Calculated properties

| Crystal | Space group | System | Functional | Remark | Result | experimental value |
|---|---|---|---|---|---|---|
| SnAlTa₆C₄ | P6̄m2 | - | PET-OMAD-S (machine-learned potential) | - | elastic constant C44 102.2 GPa; ν (Hill average) 0.306; longitudinal sound speed in the polycrystalline material 4.992 km s⁻¹; polycrystalline shear wave velocity 2.639 km s⁻¹; θ_D from elastic constants 369.3 K | - |
| Pb2HfTiO6 | Pmm2 | +0.8% biaxial strain in the (001) plane | PBE | - | theoretical bandgap 2.36 eV | - |
| GeSi₅C₆ | P3m1 | - | SevenNet-l3i5 (machine-learned potential) | without LO-TO splitting | highest optical phonon frequency at Γ 870 cm⁻¹ | - |
| D019 trititanium aluminide | - | under +1.2% shear between [0001] and [11̄00] | LDA | - | theoretical bandgap 0.00 eV | unstrained Ti3Al (P63/mmc): band gap 0 eV (metallic, no gap) |
| Ge5Si11 | Pm | +1% biaxial strain in the (010) plane | r²SCAN0 | - | theoretical direct band gap 1.846 eV | - |
| 1T-hafnium(IV) selenide | P3̄m1 | +1.6% uniaxial deformation along [112̄0] | PET-MAD-S 1.6+D3(BJ) (machine-learned potential) | - | strain energy 2.083 meV atom⁻¹; uniaxial stress (+ tensile, − compressive) 1.664 GPa | - |
| ScYN₂ | P4/mmm | - | HSE03 | - | theoretical bandgap 0.76 eV | - |
| Hg₃S₂Te | I4/mmm | - | MACE-MPA-0 (machine-learned potential) | without LO-TO splitting | highest optical phonon frequency at Γ 204 cm⁻¹ | - |
| ZrNb₂O₆ | Immm | - | PBE | - | DOS near E_F (about ±0.2 eV) 1.006 states/eV per atom | - |
| LiH | Fm-3m | -0.8% uniaxial strain along [111] | PBEsol | - | low-frequency dielectric constant 13.9 | unstrained LiH (Fm-3m): static permittivity 12.9 |
| TiSr₂N₂Br₂ | I4/mmm | +1.6% uniaxial deformation along [001] | LAK | - | strain energy 0.242 meV atom⁻¹; uniaxial stress (+ tensile, − compressive) 0.487 GPa | - |
| Sr2HfTiO6 | P4/m | - | r²SCAN | - | CBM effective mass 0.71 m₀ | - |
| HfTi3Si2Ge2 | Pm | -1.2% uniaxial strain along [100] | PET-OMAD-S (machine-learned potential) | - | volume per atom 15.5 A^3/atom | - |
| In₄SbAs₂P | P4̄2m | (110) in-plane biaxial strain of -2% | GFN1-xTB (tight binding) | - | strain energy -14.64 meV atom⁻¹; mean in-plane stress σ_∥ (positive = tensile) 1.832 GPa | - |
| silver sulfobromide (Ag₃SBr) | R3 | - | vdW-DF-cx | - | theoretical bandgap 0.75 eV | Ag3SBr (cubic anti-perovskite, Pm-3m): band gap 0.97 eV (film, photothermal deflection spectroscopy) |
| MgZnCrO4 | P4322 | - | PBE+U | - | magnetization M 0.29 μ_B/atom | - |
| AlIn₂As₂Sb | Imm2 | (010) in-plane biaxial strain of +1.2% | PBEsol | - | volume per atom 28.8 A^3/atom | - |
| BiAuCs₂Br₆ | P4/mmm | under 2 GPa | WC | - | volume per atom 34.0 A^3/atom | - |
| Nb₂CS₂ | - | nanosheet | PBEsol | - | vacuum work function 5.56 eV | - |
| V₂LaPbO₅ | P4/mmm | - | SCAN | - | magnetization M 0.36 μ_B/atom | - |
| ordered Si₀.₆₂₅Ge₀.₃₇₅ | P4̄3m | (110) in-plane biaxial strain of -2% | PBEsol | doubtful: the gap is so narrow that the bands may be crossed or inverted | theoretical direct band gap 0.074 eV | - |
| D019 SnV₃ | - | - | PBEsol | - | DOS near E_F (about ±0.2 eV) 1.309 states/eV per atom | - |
| Sn₅MgO₆ | P4mm | - | rev-vdW-DF2 | - | ΔH_f -1.61 eV atom⁻¹ | - |
| Zn₂Mg₅O₇ | R3̄m | +3% uniaxial deformation along [112̄0] | SevenNet-l3i5 (machine-learned potential) | - | strain energy 5.758 meV atom⁻¹; uniaxial stress (+ tensile, − compressive) 6.174 GPa | - |